r2SCAN+D3(BJ) run on Ba2AgO6I [R-3], Te substituting for I, 1 in 4 finished: computed largest energy gap near the Fermi level = 0.864 eV, computed energy gap between occupied and unoccupied states = 0.000 eV
B3PW91 run on La2PbSnO6 [R3], neutral Pb vacancy, 40-atom cell (remark: doubtful) finished: computed largest energy gap near the Fermi level = 2.426 eV
MVS run on MgLi₂Si [F-43m, #216], neutral missing magnesium atom, 64-atom cell (remark: doubtful: the moment doesn't fit the electron count, so bands are partly filled on this k-mesh) finished: computed largest energy gap near the Fermi level = 0.625 eV, computed energy gap between occupied and unoccupied states = 0.000 eV
r2SCAN+D3(BJ) run on YCuF6 [R-3], neutral O interstitial, 32-atom cell finished: computed largest energy gap near the Fermi level = 3.147 eV, computed energy gap between occupied and unoccupied states = 0.929 eV
HSE06 run on tetragonal GeS₂ [I-42d, #122], neutral hydrogen interstitial, 30-atom cell finished: computed largest energy gap near the Fermi level = 2.089 eV, computed energy gap between occupied and unoccupied states = 0.881 eV, total spin magnetic moment of the cell = 1 μ_B, largest local spin magnetic moment μ_spin = 0.151 μ_B [measured: undoped GeS2 (amorphous, glass): optical gap = 3.2 eV (approximate)]
HISS run on Al₂InBP₄ [R3m, #160], neutral missing boron atom, 32-atom cell finished: computed largest energy gap near the Fermi level = 0.702 eV, computed energy gap between occupied and unoccupied states = 0.000 eV, total spin magnetic moment of the cell = 1 μ_B, largest local spin magnetic moment μ_spin = 0.231 μ_B
r²SCAN run on SiGe [P2₁/m, #11], neutral germanium-on-silicon antisite defect (next to 3 Ge and 1 Si), 48-atom cell finished: computed largest energy gap near the Fermi level = 0.648 eV, computed energy gap between occupied and unoccupied states = 0.648 eV [measured: Si0.5Ge0.5 (alloy, amorphous): optical gap = 1.45 eV (film, hydrogenated a-Si,Ge:H, about 50 at.% Ge, glow discharge, Tauc plot)]
GW (G0W0@r2SCAN) run on ZnGeO₃ ilmenite, selenium-on-germanium substitution, 1 in 8 finished: computed largest energy gap near the Fermi level = 3.358 eV, computed energy gap between occupied and unoccupied states = 3.358 eV
DD-RSH-CAM run on stannite ZnCu₂GeS₄ [I-42m, #121] finished: computed largest energy gap near the Fermi level = 2.108 eV, computed energy gap between occupied and unoccupied states = 2.108 eV [measured: band gap = 2.25 eV (stannite, 300 K, direct)]
r2SCAN+D4 run on Hg₃AsS₄Br [P6₃mc, #186] finished: computed largest energy gap near the Fermi level = 1.772 eV, computed energy gap between occupied and unoccupied states = 1.772 eV [measured: optical gap = 2.43 eV (taken as an indirect gap, at room temperature, from a Tauc plot of absorption, on a single crystal)]
HSE06 run on Zn₅CdSSe₅ [P3m1, #156] finished: computed largest energy gap near the Fermi level = 2.336 eV, computed energy gap between occupied and unoccupied states = 2.336 eV
DD-r2SCANH run on MgHgSeTe [Pmm2], neutral Te-on-Se antisite, 32-atom cell finished: computed largest energy gap near the Fermi level = 1.568 eV, computed energy gap between occupied and unoccupied states = 1.568 eV
r²SCAN run on RbBeF3 [P212121], neutral H interstitial, 40-atom cell finished: computed largest energy gap near the Fermi level = 4.578 eV, computed energy gap between occupied and unoccupied states = 4.578 eV
DD-r2SCANH run on BiSrNO₅ [P1, #1], tin-on-bismuth substitution, 1 in 4 finished: computed largest energy gap near the Fermi level = 3.299 eV, computed energy gap between occupied and unoccupied states = 3.299 eV, total spin magnetic moment of the cell = 1 μ_B, largest local spin magnetic moment μ_spin = 0.150 μ_B
HSE06+D3(BJ) run on Mo₄S₇Te [P3m1, #156], neutral missing sulfur atom (site 6 of 7), 36-atom cell finished: computed largest energy gap near the Fermi level = 0.418 eV, computed energy gap between occupied and unoccupied states = 0.418 eV
TPSSh run on Zn₂SiO₄ phase II, gold-on-silicon substitution, 1 in 4 finished: computed largest energy gap near the Fermi level = 1.161 eV, computed energy gap between occupied and unoccupied states = 0.987 eV, total spin magnetic moment of the cell = 1 μ_B, largest local spin magnetic moment μ_spin = 0.284 μ_B [measured: undoped Zn2SiO4 (willemite, R-3): band gap = 5.4 eV]